compound, space group, case, functional, remark, result, experiment
orthorhombic TiHg, "Pmma, orthorhombic", fixed TiAu cell, r²SCAN, -, mean distance to the nearest neighbour 2.833 Å; mean distance from the Hg site to its 12 nearest neighbours 2.883 Å, -
triclinic LaNiO4, "P-1, triclinic", -, GGA-PBEsol, -, calculated band gap 0.00 eV, -
Na2Bi2O2SSe, P4mm, -0.75% uniaxial strain along [001], PET-OMAD-S+D3(BJ) (machine-learned potential), -, "energy relative to the unstrained cell 0.254 meV/atom; uniaxial stress, positive in tension -0.591 GPa", -
Ga4AlP4Sb, Imm2, -3% biaxial strain in the (001) plane, r²SCAN, -, calculated smallest direct gap 0.977 eV, -
Au2AgNiIn2, C2, -, HSE, -, lowest optical phonon at the zone centre (negative if imaginary) 28.95 cm⁻¹, -
orthorhombic TaHfMo2P4, "Pmm2, orthorhombic", -, HSE, -, elastic Debye temperature 510.7 K, -
orthorhombic AlPt, "Pmma, orthorhombic", -, r²SCAN, -, volume 14.4 Å³ per atom, -
Al6As5Sb, P-4m2, -, GGA-PBEsol, doubtful, mean electron mass 0.26 electron masses, -
orthorhombic SrCaAu2P2, "Imm2, orthorhombic", -, r²SCAN, -, energy of formation -1.02 eV per atom, -
cubic Cu6AsN, "Fm-3m, cubic", -, AM05, doubtful: the cell and its end members may not have kept one structure, energy of mixing from Cu3N and Cu3As in the Pm-3m structure 15.42 meV/atom, -
orthorhombic BeCd2Te3, "Cmc21, orthorhombic", fixed BeHg2Te3 cell, HSE, -, calculated band gap 2.24 eV, -
CuAgB2Se4, P-1, -, optB88-vdW, doubtful: it includes the strain energy of another functional's geometry, energy of mixing from CuBSe2 and AgBSe2 in the C2/m structure 1.347 meV/atom, -
trigonal In4P2NSb, "P3m1, trigonal", -, GGA-PBEsol, without LO-TO splitting, top optical phonon 506 cm⁻¹, -
cubic Ca2YAuO6, "Fm-3m, cubic", -, GGA-PBEsol, -, volume 13.5 Å³ per atom, -
trigonal DyMn2O6, "P-31m, trigonal", -, PBEsol+SOC, -, net moment 0.01 μB per atom, -
cubic ordered Hf0.75Zr0.25, "Pm-3m, cubic", -, HSE, -, lowest optical phonon at the zone centre (negative if imaginary) 96.59 cm⁻¹, -
tetragonal TaCuGa2, "P4/mmm, tetragonal", -, GGA-PBEsol, -, energy of formation -0.21 eV per atom, -
monoclinic CsC2O2, "C2/m, monoclinic", -, LDA, -, calculated smallest direct gap 2.788 eV, -
Y2PtZn, Amm2, -, r2SCAN+SOC, -, energy of formation -0.88 eV per atom, -
WNi6Zn, P4/mmm, +2% biaxial strain in the (001) plane, GGA-PBEsol, without LO-TO splitting, top optical phonon 281 cm⁻¹, -
orthorhombic Ag2ZnSiSe3S, "Pmn21, orthorhombic", -, HSE, -, calculated band gap 2.00 eV, -
tetragonal LaAgF4, "P4/mmm, tetragonal", -, GGA-PBEsol, -, static permittivity 10.3, -
L12 Ni3Co, -, (001)-plane biaxial strain: +1.6%, MEAM (force field), -, lowest optical phonon at the zone centre (negative if imaginary) 205.6 cm⁻¹, -
tetragonal GaAl2As2Sb, "I-4m2, tetragonal", +2.25% uniaxial deformation along [100], GGA-PBEsol, -, calculated band gap 0.75 eV, -
cubic Sr6SnSiO2, "Fm-3m, cubic", -, TPSS, doubtful: it includes the strain energy of another functional's geometry, energy of mixing from Sr3SnO and Sr3SiO in the Pm-3m structure 4.503 meV/atom, -
tetragonal RbLiSe, "P4/nmm, tetragonal", -, r²SCAN, -, energy of formation -1.40 eV per atom, -
anatase TiO2, I41/amd, -, HSE, -, calculated band gap 3.63 eV, band gap 3.2 eV (anatase)
MoN2, P-6m2, -3% biaxial strain in the (0001) plane, PET-MAD-S 1.6 (machine-learned potential), -, "energy relative to the unstrained cell 44.40 meV/atom; mean in-plane stress, positive in tension -26.86 GPa", -
orthorhombic La2S2Se, "Immm, orthorhombic", -, WC, -, mean electron mass 0.71 electron masses, -
orthorhombic PdZn3, "Cmcm, orthorhombic", -, AM05, -, volume 13.8 Å³ per atom, -
trigonal Ca2MgTe3, "P-3m1, trigonal", -, GGA-PBEsol, -, calculated band gap 1.50 eV, -
rhombohedral ordered ZnSe0.25Te0.75, "R-3m, rhombohedral", fixed Sn4SeTe3 cell, GGA-PBEsol, -, density of states within about 0.2 eV of the Fermi level 0.582 states/eV per atom, -